hexagonal BN: theory against experiment

C11
- calculated, GFN1-xTB (tight binding): 843.7 GPa
- calculated, LDA: 904.1 GPa
- calculated, r²SCAN+rVV10: 924 GPa
- calculated, rev-vdW-DF2: 882.3 GPa
- measured: 811 GPa (hexagonal layered, inelastic x-ray scattering)
- measured: 788 GPa (hexagonal layered, Brillouin scattering)

Lattice thermal conductivity at 300 K
- calculated, rev-vdW-DF2: 226.4 W/(m K)
- calculated, Boltzmann equation in r²SCAN+rVV10: 198.6 W/(m K)
- calculated, rVV10: 226.7 W/(m K)
- calculated, r²SCAN+rVV10: 227.7 W/(m K)
- measured: 25.1 W/(m K) (thermal conductivity, hexagonal, ceramic)
- measured: 0.19 W/(cm K), or 19 W/(m K) (thermal conductivity, hexagonal, ceramic, 323 K, hot-pressed, parallel to pressing direction)

Hole mobility at 300 K
- calculated, PBEsol on HSE06 bands + spin-orbit coupling: 85.29 cm²/(V s)
- measured: 20 cm²/(V s) (hexagonal (h-BN))